crystal	symmetry	system	method	remark	result	experiment
cubic perovskite lead titanium oxide	-	-	DFT (LDA)	without LO-TO splitting	highest-frequency Γ mode without LO–TO splitting 509 cm-1	PbTiO3 (tetragonal, P4mm): highest zone-centre phonon = 794 cm⁻¹ (single crystal, A1(LO3) mode, Raman)
Ge4Te7Se	P3m1	-	DFT-PBEsol	-	ΔHf -0.01 eV per atom	-
lithium zinc orthophosphate	I-4, #82	-1% uniaxial strain along [100]	DFT-PBEsol	-	strain energy 0.204 meV per atom; σ_uniaxial (tensile > 0) -0.543 GPa	-
Ti2FeLiO6	R3, #146	-	rigid-ion Morse (force field)	not the ground state	lowest zone-center optical phonon frequency (negative if imaginary) 224.4 cm-1	-
AlFe2Si	P4/mmm, #123	-3.6% biaxial strain in the (100) plane, other dimensions held	DFT-r2SCAN	without LO-TO splitting	highest-frequency Γ mode without LO–TO splitting 457 cm-1	-
ordered Cd0.2Zn0.8S0.2Se0.8	I-4m2, #119	-	PET-OMAD-S+D3(BJ) (machine-learned potential)	-	ΔHf -0.62 eV per atom	-
RhV8	I4/mmm, #139	+2.4% uniaxial strain along [001]	DFT-HSE06	-	volume 13.1 Å^3/atom	-
Ag2Rh5	I4/mmm	+2% uniaxial strain along [001]	r2SCAN+D3(BJ)-ATM	-	volume 14.7 Å^3/atom	-
B2NP	Pmc2_1, #26	-1.2% biaxial strain in the (100) plane	DFT-PBEsol	-	volume 8.4 Å^3/atom	-
tungsten dinitride	P-6m2, #187	-2.4% biaxial strain in the (10-10) plane	DFT-r2SCAN	-	volume 9.2 Å^3/atom	unstrained WN2 (R-3m): volume = 13.18 Å³/atom (diffraction)
MgGa2HfO6	R3	-	EV93	-	electron band mass 0.40 m_0	-
Ga5InAs3Sb3	P3m1, #156	-	DFT-PBEsol	-	lowest zone-center optical phonon frequency (negative if imaginary) 30.02 cm-1	-